Computed values

Task: estimate the rev-vdW-DF2 result for ordered Sr0.5Ca0.5I2 (P2/m) (-1% biaxial strain in the (100) plane) (remark: without LO-TO splitting).
Answer: highest optical phonon frequency at Γ 192 1/cm

Task: estimate the PET-MAD-S 1.6 (machine-learned potential) result for RuPSe (P21/c) (at 12 GPa) (remark: without LO-TO splitting).
Answer: highest optical phonon frequency at Γ 405 1/cm

Task: estimate the SevenNet-l3i5+D3(BJ) (machine-learned potential) result for ordered GaSe0.5S0.5 (R3m) (+1% uniaxial strain along [1-100]) (remark: without LO-TO splitting).
Answer: highest optical phonon frequency at Γ 312 1/cm
When unstrained GaSe0.5S0.5 (alloy, layered hexagonal, P63/mmc) is measured, the highest zone-centre phonon is 340 cm⁻¹ (Raman spectroscopy).

Task: estimate the DFT-PBEsol result for MgAlGaSnAs4 (I-4) (at 2 GPa) (remark: without LO-TO splitting).
Answer: highest optical phonon frequency at Γ 342 1/cm

Task: estimate the DFT-PBEsol result for Mg2Pb3S5 (R-3m) (-1% uniaxial strain along [1-100]) (remark: without LO-TO splitting).
Answer: highest optical phonon frequency at Γ 319 1/cm

Q: What does PET-OMat-S (machine-learned potential) give for Al2C (P-3m1) (remark: without LO-TO splitting)?
A: The highest optical phonon frequency at Γ is 1232 1/cm.

Task: estimate the HISS result for BaCuPF (P4/nmm) (on the lattice of BaMnPF) (remark: without LO-TO splitting).
Answer: highest optical phonon frequency at Γ 252 1/cm

Q: What does PET-OMat-S+D3(BJ) (machine-learned potential) give for InAsO4 (indium arsenate) (Cmcm) (remark: without LO-TO splitting)?
A: The highest optical phonon frequency at Γ is 860 1/cm.